1. C28H36O2S4Si2 (space group P-1): r²SCAN+rVV10 mean atomic volume 9.8 Å³ per atom
2. K8SrPo6 (space group I-42m): r²SCAN+rVV10 mean atomic volume 40.2 Å³ per atom
3. TbRhSi3 (space group I4mm): r²SCAN mean atomic volume 16.9 Å³ per atom
4. C12H24Cl2N4NiO18Sr2 (space group P-1): r²SCAN+U+rVV10 mean atomic volume 10.1 Å³ per atom
5. Ti6FeAl2 (space group P-62m): r²SCAN mean atomic volume 16.1 Å³ per atom
6. CaLa3Pt3 (space group R-3): r²SCAN mean atomic volume 28.6 Å³ per atom
7. Sc6Sb3As2Se (space group C2/m): r²SCAN mean atomic volume 22.9 Å³ per atom
8. FeCo3 (space group P4/mmm): r²SCAN mean atomic volume 11.1 Å³ per atom
9. WMnFe (space group Imma): r²SCAN mean atomic volume 12.8 Å³ per atom
10. CeCu2Sn2 (space group P4/nmm): r²SCAN mean atomic volume 21.1 Å³ per atom
11. K2LiCuF6 (space group Fm-3m): r²SCAN mean atomic volume 12.3 Å³ per atom
12. SnO(SO4) (space group C2/c): r²SCAN mean atomic volume 13.2 Å³ per atom
13. Ti6RuTe2 (space group P-62m): r²SCAN mean atomic volume 17.8 Å³ per atom
14. V12Al3C8 (space group P63/mcm): r²SCAN mean atomic volume 10.8 Å³ per atom
15. NaSrAcCl6 (space group P42nm): r²SCAN+rVV10 mean atomic volume 32.0 Å³ per atom
16. La2Pd8P (space group Amm2): r²SCAN mean atomic volume 18.5 Å³ per atom
17. RbNp3O9 (space group Pm): r²SCAN mean atomic volume 17.7 Å³ per atom
18. SrAmHfTiO6 (space group F-43m): r²SCAN+U mean atomic volume 12.9 Å³ per atom
19. Rb2AuAs (space group Cmcm): r²SCAN+rVV10 mean atomic volume 31.8 Å³ per atom
20. WPd6Ag (space group P4/mmm): r²SCAN mean atomic volume 15.2 Å³ per atom
21. Tm2(C2O4)3·6H2O (space group P-1): r²SCAN+rVV10 mean atomic volume 9.4 Å³ per atom; vs experimental value: volume 10.06 Å³/atom (295 K, diffraction)
22. Y5Te3 (space group P63/mcm): r²SCAN+rVV10 mean atomic volume 26.9 Å³ per atom
23. Na2GaAlO4 (space group I-4): r²SCAN mean atomic volume 12.5 Å³ per atom
24. SrRh5As2 (space group Immm): r²SCAN mean atomic volume 16.8 Å³ per atom